rhombohedral ordered HgS0.2Se0.2Te0.6 (space group #160) was studied in DFT-HSE06, where its computed E_gap equals 0.00 eV.

tetragonal Al1 Ta1 Ti1 (space group #129) was studied in MACE-MPA-0 (machine-learned potential), where its mean atomic volume equals 17.3 Å³/atom.

Within optB86b-vdW, tetragonal H6 Mg2 Sr1 (space group #123) is found to have an elastic stiffness coefficient c13 of 30.94 GPa, an elastic stiffness coefficient c33 of 82.49 GPa, an elastic stiffness coefficient c44 of 16.72 GPa, a Poisson's ratio from the Hill-averaged bulk and shear moduli of 0.264, a polycrystalline P-wave velocity of 6.054 km s⁻¹ and a transverse acoustic velocity vT in polycrystalline form of 3.429 km s⁻¹.

tetragonal Ag2 Ge1 Mg1 Se4 (space group #82) was studied in DFT-r2SCAN, where its ΔHf equals -0.55 eV atom⁻¹.

Within DFT-PBEsol, rhombohedral Ge1 S1 Y2 (space group #166) is found to have a mean atomic volume of 22.5 Å³/atom.

Within DFT-HSE06, cubic BaF2 ((110) in-plane biaxial strain of -1.6%) is found to have a computed E_gap of 8.83 eV. Measurements on unstrained BaF2 (Fm-3m) find a band gap of 10.6 eV.

Within DFT-PBEsol, chalcopyrite AgGaS2 (remark: without LO-TO splitting) is found to have a highest optical phonon frequency at Γ of 351 cm-1. As measured, it has a highest zone-centre phonon of 368 cm⁻¹ (a transverse E mode).

GeSnS2 (space group C2/m) was studied in PET-OMat-S (machine-learned potential), where its GH equals 28.77 GPa, its Young's modulus (Voigt–Reuss–Hill average) equals 72.08 GPa, its Poisson's ratio from the Hill-averaged bulk and shear moduli equals 0.253, its polycrystalline P-wave velocity equals 4.321 km s⁻¹, its transverse acoustic velocity vT in polycrystalline form equals 2.486 km s⁻¹ and its Debye temperature from elastic wave velocities equals 290.0 K.

Within DFT-r2SCAN, rhombohedral Ba1 F6 Sn1 (space group #166) is found to have a density ρ of 5.077 g cm⁻³, an average nearest-neighbour interatomic distance of 2.074 angstrom, a lattice parameter a of 7.518 angstrom, a lattice parameter c of 7.418 angstrom and a ⟨dNN⟩ (Sn site, 6-fold coordination) of 1.972 angstrom.

Within DFT-PBEsol, BaTiF6 (space group Fm-3m) is found to have a GH of 15.55 GPa, a Young's modulus (Voigt–Reuss–Hill average) of 41.85 GPa, an elastic stiffness coefficient c11 of 114.0 GPa, an elastic stiffness coefficient c12 of 10.70 GPa and an elastic stiffness coefficient c44 of 4.82 GPa.

Within rev-vdW-DF2, CdI2-type GeS2 is found to have a mean atomic volume of 19.8 Å³/atom. In experiments on GeS2 (I-42d), the volume is 22.88 Å³/atom (diffraction).

orthorhombic ordered Cs0.5K0.25Rb0.25AuSe (space group #44) (uniaxial [100] strain of -2%) was studied in DFT-r2SCAN, where its computed E_gap equals 2.03 eV.